Computed values

r2SCAN+rVV10 gives the Ti_Y defect in YAg2Si2 (I4/mmm) (on 1 of 5 sublattice sites) an energy of substitution of 2.72 eV.
r²SCAN gives Pu4SbP3 (Pm-3m) a net magnetization of 2.49 μB/atom.
HSE06 gives the neutral v_Rh defect (site 2 of 3) in Rh5Pt2 (I4/mmm) (35-atom simulation cell) a density of states N(E) averaged over approximately EF ± 0.4 eV of 0.942 states/eV per atom.
MS1 predicts that Ba2SrPbO5 (P-42m) has a V/N of 20.5 Å3/atom.
PET-OMat-S (machine-learned potential) gives Al substituting for Ge (next to 4 Co, 1 Pd and 4 Pt) in PdPtCo2Ge2 (P4mm) (1 in 8) an energy of substitution of -0.45 eV.
MS0 gives the Ti_Zr defect in Ba2ScZrO6 (Fm-3m) (on 1 of 4 sublattice sites) (remark: doubtful) a density of states N(E) averaged over approximately EF ± 0.4 eV of 0.655 states/eV per atom.
r2SCAN+rVV10 gives a BaCaSi(100) slab (Pnma) (4.2 Å thin film) a γ_surf of 0.63 J/m2.
HISS predicts that a TlSe-type In0.5Ga0.5Se(100) slab (12.2 Å thin film) has a work function Φ of 5.46 eV.
r²SCAN gives Zn substituting for Au (site 2 of 2) in Sc5ZrAu4 (P4/mmm) (1 in 16) an energy of substitution of 0.84 eV.
HISS gives a TiGeN2O(010) slab (Cc) (9.0 Å thin film) a calculated Eg of 3.77 eV.
PBEsol predicts that a CsCrTe2(11-20) slab (R-3m) (4.1 Å thin film) has a largest local magnetic moment (spin contribution) of 3.103 μ_B.
HSE06 predicts that a neutral C vacancy (site 1 of 2) in K2HN3C3O3 (Cmcm) (24-atom cell, from the pure elements) has a defect formation enthalpy ΔHf of 4.04 eV.
HSE06 gives Te substituting for W in Ba3W2O9 (R-3c) (1 in 4) an energy of substitution of 4.99 eV.
When bulk Ta2O5 (Amm2) is measured, the band gap is 4.0 eV (powder, diffuse reflectance). HSE06 gives a B-Ta2O5(001) slab (13.4 Å thin film) a calculated minimum direct band gap of 4.171 eV.
optB88-vdW predicts that Al substituting for Ge (site 3 of 7) in Sn3Ge7Si2 (Cm) (1 in 21) (remark: doubtful: it includes the strain energy of another functional's geometry) has an energy of substitution of -0.09 eV.
Experimentally, bulk BaMoO4 (I41/a) has a band gap of 4.43 eV (Urbach fit of absorption edge). v2-sregTM predicts that a tetragonal BaMoO4(001) slab (6.3 Å thin film) has a calculated Eg of 4.28 eV.
HSE06 gives perovskite YbVO3 a net magnetization of 0.20 μB/atom.
HSE06 predicts that Rb2NiAs2 (C2/c) has a calculated largest energy gap near the Fermi level of 1.541 eV and a calculated occupied-unoccupied gap of 1.541 eV.
SG4 predicts that the (110) surface of V3Mo2Rh (P4/mmm) (6.4 Å film) has a work function Φ of 4.65 eV.
r²SCAN predicts that ScGaO3 (R-3) has a ΔHf of -2.88 eV atom⁻¹.
MS-B86bl gives the Au_Mg defect in CaMgAg4 (F-43m) (on 1 of 4 sublattice sites) a density of states N(E) averaged over approximately EF ± 0.4 eV of 0.450 states/eV per atom.
MACE-MPA-0 (machine-learned potential) gives a SrCaHgP2(010) slab (Cmc21) (8.3 Å thin film) a γ_surf of 0.71 J/m2.
LDA predicts that a neutral As interstitial in In2AlAs3 (P21) (48-atom cell, from the pure elements) (remark: doubtful: it includes the strain energy of another functional's geometry) has a defect formation enthalpy ΔHf of 2.49 eV.
r²SCAN predicts that the neutral Ni_Si defect in CeNi9Si2 (I41/amd) (24-atom simulation cell) has a density of states N(E) averaged over approximately EF ± 0.4 eV of 1.315 states/eV per atom.
Measurements on WN (phase not stated) find a work function of 5 eV (capacitor top electrode material). HSE06 gives the (110) surface of WN (Pm-3m) (9.6 Å film) a work function Φ of 3.45 eV.
PET-OMAD-S (machine-learned potential) gives ordered Nb2CSi0.5Ge0.5 (P-6m2) a lowest Γ-point phonon frequency excluding acoustic modes (imaginary reported as negative) of 100.9 cm-1.
PBEsol gives CoRh3Pt2Al8 (Cm) a density of states N(E) averaged over approximately EF ± 0.4 eV of 0.322 states/eV per atom and an excess enthalpy over a mechanical mixture of R-3m Co2PtAl4 and R-3m Rh2PtAl4 of 3.479 meV atom⁻¹.
GFN1-xTB (tight binding) predicts that the neutral Mo_i defect in TaWMo2Se8 (Cm) (24-atom simulation cell) (remark: doubtful: the cells may differ in a second way, such as a distortion that only some of them made, so their differences needn't come from the stated change) has a density of states N(E) averaged over approximately EF ± 0.4 eV of 0.379 states/eV per atom.
r²SCAN gives Mg6S4TeSe (P1) a V/N of 24.8 Å3/atom.
HSE06 predicts that the Ge_C defect in LiScC2O6 (R-3) (on 1 of 8 sublattice sites) has a lattice parameter along the a axis of 4.803 Å, a unit-cell parameter c of 15.48 Å, a ⟨d⟩ from the doped site to its 3 NNs of 1.681 Å and a relative change in mean atomic volume of 3.371 %.
HSE06 gives the neutral O_i defect in Sr2FeAs2O6 (C2/m) (33-atom simulation cell) a calculated occupied-unoccupied gap of 2.842 eV, a total spin moment per cell of 12 μ_B and a largest local magnetic moment (spin contribution) of 3.549 μ_B.
MACE-MPA-0 (machine-learned potential) gives a Ti2Ni2CuAl5(100) slab (P4/mbm) (13.0 Å thin film) a γ_surf of 1.81 J/m2.